Calculated properties

According to HISS, stannite-type ZnCu2GeSe4 (+2% biaxial strain parallel to (001), zero out-of-plane strain) has a calculated E_g of 1.28 eV. Measurements on unstrained ZnCu2GeSe4 (I-4) find a band gap of 1.38 eV (powder, diffuse reflectance).
According to HSE06, AuMn2C (C2/m, No. 12) has a calculated E_g of 0.00 eV.
At the r²SCAN level, K2CdSnS4 (I-4) (at 0.5 GPa) shows a volume per atom of 28.2 Å³ per atom.
According to PET-OMat-S (machine-learned potential), Al6NP2As3 (P3m1, No. 156) has a volume per atom of 20.3 Å³ per atom.
At the BEEF-vdW level, GaPtTi (P6_3/mmc, No. 194) shows a formation energy per atom of -0.77 eV per atom.
According to rev-vdW-DF2, AlIrRuHf (F-43m, No. 216) (in the unit cell of TiRuIrAl) (remark: doubtful: the gap is so narrow that the bands may be crossed or inverted) has a calculated direct band gap of 0.155 eV.
According to vdW-DF-C09, AlTi6Sb2 (P-62m, No. 189) (in the unit cell of Ti6SnSb2) has a density of states within about 0.2 eV of the Fermi energy of 0.513 states/eV per atom.
According to r²SCAN, Ti3C2N (P-3m1, No. 164) (in the unit cell of Zr3C2N) has a lowest zone-center optical phonon frequency (negative if imaginary) of -27.99 1/cm.
According to r²SCAN, FePt5 (Cmmm) has a theoretical density of 19.16 g/cc, an average nearest-neighbor distance ⟨d_NN⟩ of 2.710 Å, a cell length a of 3.888 Å, a b of 11.69 Å, a cell parameter along the c axis of 3.933 Å and an average distance from the Fe site to its 12 nearest neighbors of 2.737 Å.
At the PBEsol level, W3Ti (P4/nmm, No. 129) shows a theoretical density of 15.77 g/cc, an average nearest-neighbor distance ⟨d_NN⟩ of 2.710 Å, a cell length a of 3.147 Å, a cell parameter along the c axis of 12.74 Å and a mean first-shell distance at the W site of 2.858 Å.
At the SevenNet-0 (machine-learned potential) level, ordered RbTa0.75Nb0.25O3 (Im-3m, No. 229) shows a polycrystalline P-wave velocity of 6.849 km/s, an isotropic aggregate V_S of 4.019 km/s and a Debye temperature from elastic constants of 556.1 K.
At the r²SCAN level, BeZnO2 (I-42d) shows a volume per atom of 9.0 Å³ per atom.
At the r²SCAN level, Ag2InBiCl6 (R3) shows a calculated E_g of 3.00 eV.
At the PBEsol+DMFT level, Co3Ni2 (I4/mmm, No. 139) shows a largest persistent d-electron local moment in the paramagnet of 1.301 Bohr magnetons, a maximum equal-time d-shell moment of 1.740 Bohr magnetons and a mass enhancement m*/m of 3.566.
At the HSE06 level, RhLa2 (R-3m, No. 166) (-0.8% (0001) biaxial strain) shows a volume per atom of 32.8 Å³ per atom.
According to PBEsol, Hf3SeS (Cmcm) has a volume per atom of 19.4 Å³ per atom.
At the PBEsol+DMFT level, Pt2Mo (Immm, No. 71) ([010] axis strained uniaxially by -2%) shows a calculated E_g of 0.00 eV.
At the SCAN level, SnHfPd6 (Fm-3m, No. 225) shows a density of states within about 0.4 eV of the Fermi energy of 0.188 states/eV per atom.
According to HSE06+D3, IrOCl (P3m1, No. 156) has a maximum phonon frequency at Γ (simulation cell) of 511.8 1/cm.
At the AM05 level, Ti2NbZn3 (P4/mmm) (remark: doubtful: it includes the strain energy of another functional's geometry) shows a formation energy per atom of -0.19 eV per atom.
At the LDA level, AgBO2 (C2/c, No. 15) shows an electron band mass of 0.77 mₑ.
At the WC level, Ga3P2As (P3m1, No. 156) (-2.25% (0001) biaxial strain) shows a volume per atom of 20.7 Å³ per atom.
At the PET-OMAD-S (machine-learned potential) level, FeSi (Pm-3m, No. 221) shows an arithmetic mean of the Voigt and Reuss shear moduli of 125.2 GPa, a Young's modulus E in the Hill approximation of 319.9 GPa, an elastic modulus C11 of 383.3 GPa, an elastic modulus C12 of 168.4 GPa, an elastic modulus C44 of 138.6 GPa and a ν_VRH of 0.278. When FeSi (P213) is measured, the shear modulus is 116.5 GPa (ultrasonic interferometry with synchrotron X-rays) and the Young's modulus is 310 GPa.
According to r2SCAN+rVV10, PbSn2GeSe2Te2 (Pm, No. 6) (-1.6% (001) biaxial strain) (remark: doubtful: the gap is so narrow that the bands may be crossed or inverted) has a calculated E_g of 0.06 eV.
At the GW (G0W0 from r2SCAN) level, NbHfAgO5 (C2/c, No. 15) (in the unit cell of AgHfVO5) shows a calculated direct band gap of 3.790 eV.
At the PBEsol level, PtFe3 (R-3m) shows a net magnetic moment μ of 2.07 μB/atom. In the lab, PtFe3 (Cu3Au (L1_2) type, ordered, Pm-3m) shows a saturation moment per atom of 2.2 μB (extrapolated to 0 K, magnetization).
At the r²SCAN level, Y3Zn2In (P4/mmm) shows a density of states within about 0.4 eV of the Fermi energy of 0.661 states/eV per atom.
According to r²SCAN, CrSr2O2Cl2 (I4/mmm, No. 139) (in the unit cell of Sr2CoO2Cl2) has an average nearest-neighbor distance ⟨d_NN⟩ of 2.422 Å and an average distance from the Cr site to its 4 nearest neighbors of 2.016 Å.
According to HSE06, AlAuTa2 (P4/mmm, No. 123) has a calculated E_g of 0.00 eV.
According to HSE06, Ag3Pd2La (P6/mmm, No. 191) (remark: without LO-TO splitting) has a highest Γ-point phonon frequency of 237 1/cm.
According to LDA, BaZn2GaSn (Fmm2) has a density of states within about 0.4 eV of the Fermi energy of 0.343 states/eV per atom.
According to PET-OMAD-S (machine-learned potential), zincblende ZnSe (F-43m, No. 216) has a Debye temperature from elastic constants of 269.0 K. Measurements on ZnSe (F-43m) find a Debye temperature of 276 K.